DFT results

Compound & Space group & Case & Functional & Remark & Result & experiment \\
\hline
manganese(II) pyrophosphate & P2$_{1}$/c & +1.6% biaxial (001) strain at constant perpendicular cell length & MACE-MPA-0 (machine-learned potential) & not the ground state & E$_{strain}$ 4.490 meV/atom; mean in-plane stress σ$_{∥}$ (positive = tensile) 3.586 GPa & - \\
Mn$_{3}$IrGe & P2$_{1}$2$_{1}$2$_{1}$ & - & DFT-PBE & - & highest spin moment of any atom 3.190 μ_B & Mn3IrGe (P213): ordered moment 3.39 μB (for Mn, by neutron diffraction, on a powder) \\
MgTi$_{2}$P$_{2}$O$_{10}$ & P2$_{1}$/c & sheared by +2.25% between the [010] and [100] axes & PET-OMat-S+D3(BJ) (machine-learned potential) & - & E$_{strain}$ 1.319 meV/atom; stress in shear 1.610 GPa & - \\
AgZn$_{2}$InSe$_{4}$ & Pm & -3.6% biaxial (001) strain at constant perpendicular cell length & DFT (LDA) & - & calculated band gap E$_{g}$ 0.00 eV & - \\
Al$_{8}$P$_{2}$Bi$_{3}$Sb$_{3}$ & P3m1 & - & MACE-MPA-0 (machine-learned potential) & - & elastic modulus C$_{44}$ 20.52 GPa; Poisson's ratio (Voigt–Reuss–Hill average) 0.336; longitudinal wave velocity of the polycrystalline aggregate 4.247 km s⁻¹; S-wave velocity of the polycrystalline material 2.112 km s⁻¹; Debye temperature Θ$_{D}$ from the average sound velocity 230.7 K & - \\
SnSSe & C2/m & uniaxial ε_[010] = +1%, ε$_{⊥}$ = 0 & PBE0@PBE & - & calculated E$_{g}$^dir 2.294 eV & - \\
Sn$_{2}$GeMgO$_{4}$ & - & 2D sheet, uniaxial Δa/a$_{0}$ = +1.6% at fixed transverse dimensions, with a the shortest lattice vector & HSE06@PBE & - & calculated band gap E$_{g}$ 3.36 eV & - \\
Ba2ZrPbO6 & P4/mmm & - & DFT-PBE & doubtful & directionally averaged hole effective mass (harmonic mean) 1.206 m₀ & - \\
Ca$_{3}$Ga$_{8}$ & Immm & -1% (001) biaxial strain & DFT-r2SCAN & - & d$_{max}$ from Ca to its first coordination shell 3.414 Å; lattice strain Δd/d$_{0}$ of the (001) planes 0.351 % & - \\
ordered Hf$_{0.25}$Zr$_{0.25}$Ti$_{0.5}$O$_{2}$ & Amm2 & - & DFT-PBEsol & - & V/N 10.3 Å³ per atom & - \\
CuGaO2 & Pna21 & - & PET-OMat-S (machine-learned potential) & - & V/N 12.3 Å³ per atom & volume 11.90 Å³/atom (293 K, diffraction) \\
ordered Ta$_{0.5}$Nb$_{0.5}$W$_{2.5}$Mo$_{0.5}$ & R3m & - & SevenNet-l3i5 (machine-learned potential) & - & frequency of the lowest Γ-point optical mode (negative values denote imaginary frequencies) 88.97 1/cm & - \\
ordered Mg$_{0.5}$Zn$_{0.5}$F$_{2}$ & Cmmm & - & DFT (LDA) & doubtful; without LO-TO splitting & highest optical phonon frequency at Γ 529 1/cm & - \\
spinel tin nitride & Fd$\bar{3}$m & - & DFT-PBE & doubtful: the gap is so narrow that the bands may be inverted & directionally averaged hole effective mass (harmonic mean) 0.823 m₀ & - \\
La2MoN2O2 & P-6m2 & - & LAK & doubtful & spin polarization near the Fermi level 15.46 % & - \\
CsFeS$_{2}$ & Immm & +1% axial strain in the [010] direction & DFT-r2SCAN & - & net magnetic moment μ 0.00 μB/atom & - \\
WMoNi2 & Pmm2 & -0.8% biaxial strain in the (100) plane & DFT (LDA) & doubtful & average Fermi velocity 3.323 10⁵ m/s & - \\
AlTaSe$_{4}$ & P$\bar{6}$m2 & - & r²SCAN+D3(BJ) & - & mass density 6.548 g/cm^3; average nearest-neighbor distance 2.575 Å; unit-cell edge length a 3.459 Å; c-axis length 12.82 Å; average Al-site bond length (6 nearest neighbors) 2.553 Å & - \\
B2NAs & Pm & +1.5% shear strain between [001] and [010] & GFN1-xTB (tight binding) & - & electronic density of states near the Fermi level (within about 0.4 eV) 0.181 states/eV per atom; E$_{strain}$ 0.882 meV/atom; stress in shear 1.896 GPa & - \\
Mn$_{2}$PtNi$_{5}$ & Cmmm & - & MACE-MPA-0 (machine-learned potential) & - & formation energy per atom -0.19 eV/atom & - \\
NaCrMn$_{3}$O$_{8}$ & P$\bar{1}$ & - & PET-OMat-S (machine-learned potential) & without LO-TO splitting & highest optical phonon frequency at Γ 595 1/cm & - \\
elpasolite CLYC & - & - & DFT (LDA) & - & calculated band gap E$_{g}$ 4.74 eV & band gap 7.5 eV (estimate from optical spectroscopy) \\
Ga$_{2}$AlB$_{3}$N$_{6}$ & P3m1 & - & DFT-PBE & - & formation energy per atom -0.58 eV/atom & - \\
Ca$_{2}$SO & P4/mmm & - & DFT-r2SCAN & - & mass density 2.796 g/cm^3; average nearest-neighbor distance 2.669 Å; unit-cell edge length a 3.775 Å; c-axis length 5.344 Å; average Ca-site bond length (6 nearest neighbors) 2.670 Å & - \\
HfZrTiN3 & Imm2 & +1.5% biaxial strain in the (001) plane, other dimensions held & DFT-PBEsol & - & calculated band gap E$_{g}$ 0.00 eV & - \\
TiCoNi$_{2}$Al$_{4}$ & Pm & - & DFT-PBEsol & - & V/N 13.9 Å³ per atom & - \\
Y$_{3}$Au$_{3}$Sb$_{4}$ & I$\bar{4}$3d & -2.4% (001) biaxial strain & DFT-r2SCAN & - & directionally averaged hole effective mass (harmonic mean) 0.771 m₀; E$_{strain}$ 14.20 meV/atom; mean in-plane stress σ$_{∥}$ (positive = tensile) -3.983 GPa & - \\
Ba$_{2}$ScNbO$_{6}$ & P4/mmm & at 7.5 GPa & DFT-r2SCAN & - & V/N 13.4 Å³ per atom & - \\
Ti6AlSiC4 & P-6m2 & +2% biaxial strain in the (0001) plane & DFT-r2SCAN & - & E$_{strain}$ 11.83 meV/atom; mean in-plane stress σ$_{∥}$ (positive = tensile) 7.709 GPa & - \\
CuBiO$_{3}$ & R$\bar{3}$c & - & SevenNet-l3i5 (machine-learned potential) & without LO-TO splitting & highest optical phonon frequency at Γ 497 1/cm & - \\
Pb$_{2}$AlTaO$_{6}$ & P4/mmm & -1% (001) biaxial strain & DFT-PBE & doubtful & average electron effective mass 0.42 m₀ & - \\
WPb$_{2}$ & P6$_{2}$22 & at 1 GPa & DFT-r2SCAN & - & electronic density of states near the Fermi level (within about 0.2 eV) 0.564 states/eV per atom & - \\